## lanthanum copper oxyselenide (P4/nmm)
r²SCAN+rVV10 results
formation energy per atom: -2.26 eV per atom

## BaNiAs (P2₁/c)
DFT (r2SCAN) results
magnetization M: 0.00 Bohr magnetons per atom

## PbInF₇ (P1̄), (001) facet
band alignment in G0W0 (on r²SCAN's bands) results
ionization energy (G0W0): 12.33 eV
one-shot GW electron affinity at the most stable facet: 7.30 eV

## thallium(I) oxide (P3̄m1)
r²SCAN+rVV10 results
V/N: 22.8 Å³ per atom
expt.: Tl2O (R-3m): volume = 22.51 Å³/atom (diffraction)

## Li₂AuSn (F4̄3m)
DFT-PBE results
magnetization M: 0.00 Bohr magnetons per atom

## Sn in strained Al₂₆Ga₁₉In₃N₄₈ (ε = +2%)
Our DFT code (r²SCAN, Freysoldt) results
depth of the (+1/−1) charge-state transition level: -0.399 eV
U value of the defect: 0.878 eV
energy for optical ionization: 0.941 eV

## HoPdGe (Imm2), (021) facet
DFT (r2SCAN) results
surface energy: 1.44 J m⁻²

## GaIn₃P₄ film of thickness 1.4 µm and doping density 2.2 × 10^16 cm^-3
PBE phonon scattering with HSE06-matched bands in an energy-diffusion equation results
electron drift velocity at the breakdown field: 0.529 10⁷ cm/s

## tantalum oxynitride (Pnma)
DFT (r2SCAN) results
rigidity modulus: 85 GPa
Young's modulus of elasticity: 233 GPa

## Ti₂CuAl₅ (P4/mmm)
DFT (r2SCAN) results
magnetization M: 0.00 Bohr magnetons per atom

## PbFCl-type strontium fluorochloride
hybrid DFT (HSE06) results
theoretical minimum vertical gap between the valence and conduction bands: 7.34 eV

## AcPdGe₂ (Immm)
DFT (r2SCAN) results
theoretical density: 8.90 g/cc
energy above the convex hull of competing phases: 66 meV atom⁻¹
cohesive energy: 4.63 eV per atom
density of states at the Fermi level: 0.38 per eV per atom

## CsCl-type ruthenium monosilicide (Pm3̄m), (210) facet
r²SCAN+rVV10 results
surface energy: 2.35 J m⁻²

## MgO (Fm-3m)
DFT (r2SCAN) results
hole polaron hopping barrier: 0.00 eV

## TlBePS₄ (I4̄), (100) facet
r²SCAN+rVV10 results
valence band maximum below the vacuum level: 6.29 eV

## cubic perovskite rubidium tantalate
DFT (r2SCAN) results
formation energy per atom: -2.83 eV per atom

## NaBa₃TaO₆ (R3̄c)
DFT (r2SCAN) results
theoretical density: 6.47 g/cc
energy above the convex hull of competing phases: -69 meV atom⁻¹
cohesive energy: 5.91 eV per atom

## sodium zirconate (C2/m)
r²SCAN+rVV10 results
formation energy per atom: -2.85 eV per atom
expt.: Na2ZrO3 (C2/c): formation enthalpy = -1686 kJ/mol, or -2.913 eV/atom (powder, 298.15 K, hydrofluoric-acid solution calorimetry)

## lone Zr in HfO2, 2 nm on 1.25 nm of SiO2
HSE06 trap levels in a multiphonon trap-assisted tunnelling and Tsu-Esaki device model results
log10(J_gate in A/cm2): -2.74

## KRaAs (F4̄3m)
r²SCAN+rVV10 results
V/N: 41.2 Å³ per atom

## CuScSe₂ (C2/m)
hybrid DFT (HSE06) results
theoretical minimum vertical gap between the valence and conduction bands: 1.60 eV

## silicon-doped GaAs with a dopant concentration of 1×10¹³ cm⁻³ under an applied strain of +0.3%
VASP (PBEsol) results
remark: the next with an even envelope
level spacing ΔE (ground to next level): 9.90 meV

## spinel Y₂CdTe₄ (Fd3̄m)
DFT (r2SCAN) results
formation energy per atom: -1.36 eV per atom

## chalcopyrite copper gallium sulfide
hybrid DFT (HSE06) results
theoretical minimum vertical gap between the valence and conduction bands: 2.14 eV
expt.: band gap = 2.5 eV (chalcopyrite, 298 K)

## Br|Ge1Si4|H with 12×10¹² electrons per cm²
Our DFT code (LDA, charged gate) results
Stark shift of the band gap: 148 meV
capacitance-equivalent thickness (CET): 1.52 nm

## CuScO₂ doped to 10^20.7 cm⁻³ with strontium, grown at 1100 °C in 10^−2 bar of hydrogen with anion and copper shares of 1 and 0.5 respectively, and subsequently annealed at 400 °C
HSE06 with PBEsol spin-orbit and vibrational shifts results
remark: hydrogen from H2 or its compound with the anion, whichever gives it the lower chemical potential
acceptor ionization energy: 0.256 eV

## Ba2MgF6 (I4/mmm)
PBEsol, with faces that a learned potential relaxed and DFT didn't results
E_form of a 5 nm particle from MLFF-relaxed slabs not re-relaxed in DFT: -3.693 eV per atom

## ZrCuGeAs (P4/nmm)
DFT (r2SCAN) results
formation energy per atom: -0.66 eV per atom

## SrNi2Ge2 (I4/mmm), (001) surface
RPBE results
DFT-RPBE adsorption energy E_ads of N: 0.09 eV

## AcBO₃ (P2₁/m), (111) facet
r²SCAN+rVV10 results
surface energy: 0.97 J m⁻²

## LaRuPO (P4/nmm)
DFT-PBE results
formation energy per atom: -2.06 eV per atom

## β-molybdenum diboride (R3̄m)
r²SCAN+rVV10 results
magnetization M: 0.00 Bohr magnetons per atom